DFT results

compound  symmetry  system  theory  remark  result  expt.
Heusler FeCo2In  Fm-3m  -  PET-OMat-S (machine-learned potential)  -  lowest q = 0 optical phonon frequency ν_opt (minus sign if imaginary) 169.0 cm-1  -
monoclinic Ba4Zn5Bi  C2/m  -  r2SCAN meta-GGA  -  density of electronic states g(E) within roughly 0.4 eV on either side of the Fermi level 0.690 states/eV per atom; Voigt–Reuss–Hill shear modulus 12.43 GPa; Young's modulus (Voigt–Reuss–Hill average) 32.30 GPa; frequency of the highest optical mode at Γ in the computed cell 195.8 cm-1; νH 0.299; longitudinal sound speed in the polycrystalline material 2.744 km/s  -
rhombohedral Ge4SF6  R3  -  rVV10  -  ΔHf -1.85 eV per atom  -
η-AuSn4  Ccce  under uniaxial strain of +0.8% in the [100] direction  PET-OMAD-S (machine-learned potential)  -  lowest q = 0 optical phonon frequency ν_opt (minus sign if imaginary) 32.27 cm-1  -
tetragonal HfTa2N  P4/nmm  -  optB88-vdW  -  density of electronic states g(E) within roughly 0.2 eV on either side of the Fermi level 0.669 states/eV per atom  -
orthorhombic PdNiAuIn  Pmmm  (001)-plane biaxial strain: -1%  SevenNet-0 (machine-learned potential)  doubtful: it relaxed to a cell whose proportions differ from the given one's by over 8%  strain-induced change in total energy 1.450 meV atom⁻¹; mean in-plane stress (negative in compression) -1.492 GPa  -
rhombohedral Au2SiSb  R-3m  lattice parameters set to Au2GeSb values  optB88-vdW  -  density of electronic states g(E) within roughly 0.2 eV on either side of the Fermi level 0.439 states/eV per atom; ⟨vF⟩ 9.999 10⁵ m/s  -
delafossite AgAlO2  R-3m  -0.75% uniaxial strain along [1-100]  SOGGA11-X  -  theoretical bandgap energy 4.92 eV  unstrained AgAlO2 (3-layer polytype, R-3m): band gap 3.2 eV (powder, diffuse reflectance)
monoclinic PdGeSe4  P2/m  -  rVV10  -  ΔHf -0.18 eV per atom  -
tetragonal Hf5Pt3  P-4m2  under uniaxial strain of +3% in the [001] direction  GGA-PBEsol  -  density of electronic states g(E) within roughly 0.2 eV on either side of the Fermi level 0.722 states/eV per atom; strain-induced change in total energy 14.65 meV atom⁻¹; uniaxial stress (tension positive) 8.157 GPa  -
orthorhombic Ta2WRu3  Amm2  -  LAK  doubtful: it includes the strain energy of another functional's geometry  ΔHf -0.07 eV per atom  -
rhombohedral BaTiO3  R3m  +0.8% biaxial strain in the (11-20) plane  HISS  -  theoretical bandgap energy 4.74 eV  unstrained BaTiO3 (phase not stated): band gap 3.41 eV (polycrystal, thermal gap extrapolated to 0 K from high-temperature redox enthalpies, high-temperature equilibrium conductivity)